First-principles data

formula	space group	system	method	remark	result	experiment
SnGeBi4Se8	Cm	-	r2SCAN+D3(BJ)	-	unit-cell parameter a 26.98 Å; cell parameter along the b axis 4.106 Å; c-axis lattice parameter 7.114 Å; mass density 7.019 g cm⁻³; mean nearest-neighbour distance 2.819 Å; β (conventional cell) 95.05 °	-
Hg4Zn4S7Se	P3m1	Bi dopant on a S site (site 4 of 7), 14.3% Bi	PBE	-	unit-cell parameter a 4.036 Å; c-axis lattice parameter 28.23 Å; mean dopant–neighbour distance over the 4 closest atoms 2.938 Å; ΔV/V (per-atom volumes) 4.423 %	-
W3GeSi5	Fmm2	-	PBEsol	-	unit-cell parameter a 4.555 Å; cell parameter along the b axis 13.66 Å; c-axis lattice parameter 7.875 Å; mass density 10.36 g cm⁻³; mean nearest-neighbour distance 2.592 Å; smallest interatomic separation 2.578 Å	-
niobium monophosphide	I4_1md	-	r2SCAN	-	unit-cell parameter a 3.338 Å; c-axis lattice parameter 11.44 Å	a = 3.325, c = 11.38 Å (NbP type, room-temperature phase)
CuPt-ordered GaAs0.5Sb0.5	-	Ge dopant on an As site, 1 in 7	PBE	-	unit-cell parameter a 4.219 Å; c-axis lattice parameter 20.88 Å; mean dopant–neighbour distance over the 4 closest atoms 2.493 Å; ΔV/V (per-atom volumes) -0.146 %	-
InGa5N6	Cm	Sb dopant on a N site (site 1 of 6), 1 in 18	PBE	-	unit-cell parameter a 12.43 Å; cell parameter along the b axis 3.316 Å; c-axis lattice parameter 7.962 Å; mean dopant–neighbour distance over the 4 closest atoms 2.486 Å; ΔV/V (per-atom volumes) 5.988 %	-
beta-manganese monoboride	-	-	PBE	-	unit-cell parameter a 5.441 Å; cell parameter along the b axis 2.981 Å; c-axis lattice parameter 4.112 Å; mass density 6.548 g cm⁻³; mean nearest-neighbour distance 1.982 Å; smallest interatomic separation 1.803 Å	a = 5.56, b = 2.977, c = 4.145 Å (diffraction, on the paper's own axes), density 6.2 g/cm³ (288 K)
WMo6	C2/m	-	PBE	-	unit-cell parameter a 18.19 Å; cell parameter along the b axis 4.475 Å; c-axis lattice parameter 2.743 Å; mass density 11.36 g cm⁻³; mean nearest-neighbour distance 2.739 Å; β (conventional cell) 95.80 °	-
chalcopyrite CuGaS2	I-42d	-	r2SCAN	-	unit-cell parameter a 5.320 Å; c-axis lattice parameter 10.51 Å; mass density 4.408 g cm⁻³; mean nearest-neighbour distance 2.294 Å; smallest interatomic separation 2.294 Å	a = 5.347, c = 10.474 Å (chalcopyrite, 298 K), density 4.45 g/cm³ (single crystal)
WMoCuAl5	P4/mmm	Pt substituting for Cu, 1 in 4	PBE	-	unit-cell parameter a 3.806 Å; c-axis lattice parameter 8.245 Å; mean dopant–neighbour distance over the 12 closest atoms 2.744 Å; ΔV/V (per-atom volumes) 0.959 %	-
TiTaSi2	P-6m2	Mo substituting for Ta, 1 in 9	r2SCAN	doubtful: the cells may differ in a second way, such as a distortion that only some of them made, so their differences needn't come from the stated change	unit-cell parameter a 2.959 Å	-
β-Ga2O3	C2/m	Sn substituting for Ga (4-fold site), 12.5% Sn	r2SCAN	-	unit-cell parameter a 12.43 Å; cell parameter along the b axis 3.084 Å; c-axis lattice parameter 6.006 Å; mean dopant–neighbour distance over the 4 closest atoms 2.017 Å; ΔV/V (per-atom volumes) 5.169 %	-
Na4MnFeCl8	P2/m	-	PBEsol	-	unit-cell parameter a 6.840 Å; cell parameter along the b axis 3.797 Å; c-axis lattice parameter 11.66 Å; β (conventional cell) 90.46 °	-
magnesium aluminium oxide	R3m	-	PBE	-	unit-cell parameter a 5.748 Å; c-axis lattice parameter 14.20 Å	-
W2V2S7Te	P3m1	-	PBE+D3(BJ)	-	unit-cell parameter a 3.192 Å; c-axis lattice parameter 24.01 Å	-
AgP2BiSe6	R-3	Te substituting for Se (1-fold site), 1 in 24	r2SCAN+D3(BJ)	-	unit-cell parameter a 6.687 Å; c-axis lattice parameter 40.06 Å; average distance from the impurity site to its closest neighbour 2.440 Å; ΔV/V (per-atom volumes) 0.963 %	-
NbMoCN	R3m	Sb dopant on a Mo site, 1 in 7	PBE	-	unit-cell parameter a 3.169 Å; c-axis lattice parameter 15.35 Å; mean dopant–neighbour distance over the 3 closest atoms 2.243 Å; ΔV/V (per-atom volumes) 2.177 %	-
cubic germanium(II) telluride	Fm-3m	-	PBEsol	-	unit-cell parameter a 5.902 Å; mass density 6.471 g cm⁻³; mean nearest-neighbour distance 2.951 Å; smallest interatomic separation 2.951 Å	a = 5.996 Å (rock salt), density 6.14 g/cm³ (halite)
ordered Cd0.5Hg0.5S	P3m1	-	PBEsol	-	unit-cell parameter a 4.149 Å; c-axis lattice parameter 20.26 Å	-
digallium pentatelluride	I4/m	-	PBEsol	-	unit-cell parameter a 7.874 Å; c-axis lattice parameter 6.811 Å; mass density 6.115 g cm⁻³; mean nearest-neighbour distance 2.702 Å; mean bond length at the Ga site for 4-fold coordination 2.650 Å	a = 7.913, c = 6.848 Å (tetragonal), density 5.85 g/cm³ (tetragonal, single crystal, directly measured density)
ordered Si0.5Ge0.5	Imm2	-	PBE	-	unit-cell parameter a 3.965 Å; cell parameter along the b axis 6.860 Å; c-axis lattice parameter 6.871 Å	-
ordered AlP0.5Sb0.5	P-4m2	Ge dopant on an Al site, 1 in 16	PBE	-	unit-cell parameter a 4.151 Å; c-axis lattice parameter 5.862 Å; mean dopant–neighbour distance over the 4 closest atoms 2.606 Å; ΔV/V (per-atom volumes) 0.450 %	-
alpha-trisilicon tetranitride	-	Ge dopant on a N site (site 2 of 4), 1 in 16	PBE	-	unit-cell parameter a 8.143 Å; c-axis lattice parameter 5.583 Å; mean dopant–neighbour distance over the 3 closest atoms 2.186 Å; ΔV/V (per-atom volumes) 6.209 %	-
rhombohedral LaGaO3	R-3c	F substituting for O, 4.17% F	PBE	-	unit-cell parameter a 5.621 Å; c-axis lattice parameter 13.71 Å; mean dopant–neighbour distance over the 2 closest atoms 2.206 Å; ΔV/V (per-atom volumes) 2.559 %	-
Ti5ZrN6	P-3m1	B substituting for N (site 3 of 3), 16.7% B	r2SCAN	-	unit-cell parameter a 3.069 Å; c-axis lattice parameter 15.13 Å; mean dopant–neighbour distance over the 6 closest atoms 2.265 Å; ΔV/V (per-atom volumes) 3.406 %	-
elemental tin	I4_1/amd	-	PBE	-	unit-cell parameter a 4.705 Å; c-axis lattice parameter 6.650 Å; mass density 5.357 g cm⁻³; mean nearest-neighbour distance 2.880 Å; mean bond length at the Sn site for 4-fold coordination 2.880 Å	Sn (phase not stated): density 7.3 g/cm³ (293 K, higher of two allotrope values)
cobalt ditelluride	Pnnm	Zn dopant on a Co site, 1 in 8	PBEsol	-	unit-cell parameter a 5.297 Å; cell parameter along the b axis 6.274 Å; c-axis lattice parameter 3.894 Å; mean dopant–neighbour distance over the 6 closest atoms 2.711 Å; ΔV/V (per-atom volumes) 2.892 %	-
Cu2ScGaO4	P-3m1	Zn dopant on a Ga site, 1 in 4	PBE	-	unit-cell parameter a 3.156 Å; c-axis lattice parameter 11.49 Å; mean dopant–neighbour distance over the 6 closest atoms 2.150 Å; ΔV/V (per-atom volumes) 0.789 %	-
Sc2GaN3	Immm	-	PBE	-	unit-cell parameter a 3.143 Å; cell parameter along the b axis 4.515 Å; c-axis lattice parameter 9.324 Å	-
CaCoNiAs2	I-4m2	-	PBEsol	-	unit-cell parameter a 3.987 Å; c-axis lattice parameter 10.02 Å; mass density 6.411 g cm⁻³; mean nearest-neighbour distance 2.478 Å; smallest interatomic separation 2.319 Å	-
CdHgTe2	R3m	Cl substituting for Te (next to 3 Cd and 1 Hg), 1 in 14	PBE	-	unit-cell parameter a 4.702 Å; c-axis lattice parameter 23.27 Å; mean dopant–neighbour distance over the 4 closest atoms 3.122 Å; ΔV/V (per-atom volumes) 1.014 %	-
GaAlNAs	P3m1	-	PBEsol	-	unit-cell parameter a 3.519 Å; c-axis lattice parameter 5.996 Å	-